DFT results

When Li4NbO4 (space group I4/m) is calculated with GGA-PBE, the a-axis length is 7.702 Å, the c lattice constant is 3.293 Å, the calculated density is 3.139 g/cm³ and the average nearest-neighbor distance is 1.944 Å. When CoNi4Si10 (space group I4/mmm, No. 139) is calculated with GGA-PBE, the a-axis length is 3.835 Å, the c lattice constant is 27.04 Å, the calculated density is 4.798 g/cm³, the average nearest-neighbor distance is 2.334 Å, the minimum first-shell coordination distance d_min of Si is 2.326 Å and the maximum first-shell bond length around silicon is 2.722 Å. When a two-dimensional (2D) nanosheet of ScBiSb2Te6 is calculated with GGA-PBEsol, the a-axis length is 4.214 Å, the length of lattice vector b is 7.366 Å, the average nearest-neighbor distance is 2.940 Å, the vertical height h between the lowest and highest atoms is 7.313 Å, the minimum first-shell coordination distance d_min of Bi is 2.956 Å and the maximum first-shell bond length around bismuth is 3.287 Å. We ran GGA-PBE on Cd3In2GeO8 (space group Cm, No. 8) and found that its a-axis length is 18.32 Å, its length of lattice vector b is 3.401 Å, its c lattice constant is 6.374 Å, its calculated density is 6.460 g/cm³, its average nearest-neighbor distance is 2.062 Å and its angle β between the conventional lattice vectors a and c is 96.53 deg. We ran GGA-PBE on MnB8C6 (space group Imma) and found that its a-axis length is 5.927 Å, its length of lattice vector b is 9.478 Å and its c lattice constant is 7.472 Å. When Ta4MnS8 (space group P63/mmc, No. 194) is calculated with GGA-PBEsol (remark: not the ground state), the a-axis length is 6.584 Å, the c lattice constant is 11.93 Å, the calculated density is 7.678 g/cm³, the average nearest-neighbor distance is 2.417 Å, the minimum first-shell coordination distance d_min of S is 2.395 Å and the maximum first-shell bond length around sulfur is 2.473 Å. When HfVS4 (space group P-3m1, No. 164) is calculated with PBE+D3(BJ), the a-axis length is 3.433 Å, the c lattice constant is 22.26 Å, the calculated density is 5.228 g/cm³, the average nearest-neighbor distance is 2.449 Å, the minimum first-shell coordination distance d_min of S is 2.395 Å and the maximum first-shell bond length around sulfur is 2.503 Å. When monoclinic double perovskite strontium cobalt tungstate is calculated with PBE+U, the a-axis length is 5.680 Å, the length of lattice vector b is 5.683 Å, the c lattice constant is 9.836 Å and the angle β between the conventional lattice vectors a and c is 125.2 deg. Experiment gives it a = 5.613 Å (2 K, neutron powder diffraction, on the paper's own axes). We ran r²SCAN on titanium orthosilicate (space group P-3m1, No. 164) (under 2 GPa pressure) and found that its a-axis length is 5.387 Å, its c lattice constant is 9.473 Å, its calculated density is 1.952 g/cm³, its average nearest-neighbor distance is 1.678 Å, its minimum first-shell coordination distance d_min of Ti is 1.762 Å and its maximum first-shell bond length around titanium is 1.813 Å. We ran r²SCAN on Sr2HfLaO6 (space group Fm-3m, No. 225) and found that its a-axis length is 8.662 Å, its calculated density is 6.016 g/cm³ and its average nearest-neighbor distance is 2.271 Å. We ran GGA-PBE on Cr4NiP (space group P4/mcc, No. 124) and found that its a-axis length is 5.457 Å and its c lattice constant is 4.633 Å. When Cd3ZnS2Se2 (space group Pm, No. 6) (under biaxial strain of +2.4% in the (001) plane) is calculated with GGA-PBEsol, the a-axis length is 7.327 Å, the length of lattice vector b is 4.227 Å, the c lattice constant is 7.076 Å, the calculated density is 5.051 g/cm³, the average nearest-neighbor distance is 2.477 Å and the minimum first-shell coordination distance d_min of S is 2.365 Å.